With CHGNet 0.3.0 (machine-learned potential), we obtain for LaRu3Si2 (P6/mmm) (at 8 GPa) a cell volume per atom of 16.2 Å3/atom. Experiment gives LaRu3Si2 (P63/m) at ambient pressure a volume of 16.55 Å³/atom (diffraction).
With PET-MAD-S 1.6 (machine-learned potential), we obtain for In2GaN3 (P3m1) a cell volume per atom of 14.2 Å3/atom.
Calculations on hexagonal-diamond Ge (P6_3/mmc) with GGA-PBEsol yield a cell volume per atom of 22.8 Å3/atom. Experiment gives Ge (Fd-3m) a volume of 22.64 Å³/atom (298 K, diffraction).
Calculations on MnCo2 (P-3m1) (+1% uniaxial strain along [1-100]) with DFT-LDA yield a cell volume per atom of 9.8 Å3/atom.
Calculations on Ta2TiSi6 (C222) (-2% uniaxial strain along [010]) with GGA-PBEsol yield a cell volume per atom of 13.9 Å3/atom.
Calculations on baddeleyite-type TiO2 (P21/c) (at 4 GPa) with PET-MAD-S 1.6 (machine-learned potential) yield a cell volume per atom of 9.5 Å3/atom. Experiment gives TiO2 (P21/c) at ambient pressure a volume of 8.68 Å³/atom (diffraction).
Calculations on ordered In0.5Ga0.5N (P3m1) with GGA-PBEsol yield a cell volume per atom of 13.6 Å3/atom.
Calculations on ZrSiO4 (P321) with GGA-PBEsol yield a cell volume per atom of 20.5 Å3/atom. Experimentally, ZrSiO4 (I41/amd) has a volume of 10.94 Å³/atom (diffraction).